We ran GFN1-xTB (tight binding) on Ga5AlPAs5 (P3m1) (remark: without LO-TO splitting) and found that its top optical phonon is 332 cm⁻¹.
We ran r2SCAN+SOC on the thorium silicide Th3Si2 (No. 127) and found that its volume is 26 Å³ per atom. Experimentally, it has a volume of 25.50 Å³/atom (diffraction).
We ran DFT (PBEsol) on Sc4O4TeSe (No. 65) and found that its volume is 15 Å³ per atom.
When AgLi2F3 (Immm) (at 4.5 GPa) is calculated with PBE+D4, the mean electron mass is 0.69 electron masses.